Computed values

* CuAl2O4 spinel: r²SCAN (remark: doubtful: the cell's symmetry or starting geometry may have kept it from a lower structure) mean atomic volume 9.4 A^3/atom; vs lab value: volume = 9.33 Å³/atom (diffraction)
* BaSrFe2Rh2P4 [C222, No. 21]: r²SCAN formation energy from the elements -0.90 eV per atom
* ScInAl2N4 [P-4m2, No. 115], 5 GPa: r²SCAN mean atomic volume 12.3 A^3/atom
* NbRuNiAl [P4mm]: MACE-MPA-0 (machine-learned potential) mean atomic volume 14.3 A^3/atom
* HfV2N [P4/nmm, No. 129], in the unit cell of TiV2N: rSCAN calculated band gap 0.00 eV
* Ca3Sc2O6 [I4/mmm], at 6 GPa: r²SCAN+SOC mean atomic volume 13.1 A^3/atom
* CdMgZnS3 [Cc]: r²SCAN reciprocal of the direction-averaged inverse hole effective mass 0.496 m₀, maximum phonon frequency at Γ (simulation cell) 349.1 cm⁻¹, mixing energy relative to CdZn2S3 and CdMg2S3 in the Cc structure 3.561 meV per atom
* RbLiSO4 [F-43m]: PBEsol isotropic Poisson ratio (VRH) 0.348, polycrystalline longitudinal sound velocity 4.781 km s⁻¹, transverse elastic wave velocity in the polycrystal 2.309 km s⁻¹, Debye characteristic temperature from elastic data 304.8 K
* Al4CSO3 [Cmc2_1, No. 36]: PBEsol polycrystalline shear modulus in the Voigt-Reuss-Hill approximation 62.37 GPa, VRH-averaged elastic modulus E 160.6 GPa, maximum phonon frequency at Γ (simulation cell) 829.6 cm⁻¹, mixing energy relative to Al4CO4 and Al4CS4 in the Cmc21 structure -33.11 meV per atom, isotropic Poisson ratio (VRH) 0.287, polycrystalline longitudinal sound velocity 8.752 km s⁻¹
* InAl4SbAs4 [Imm2, No. 44]: AM05 mean atomic volume 25.2 A^3/atom
* LiScNiPb [F-43m, No. 216]: WC mean atomic volume 16.1 A^3/atom
* BeMg2CdTe4 [P-42m, No. 111]: SevenNet-l3i5 (machine-learned potential) formation energy from the elements -0.63 eV per atom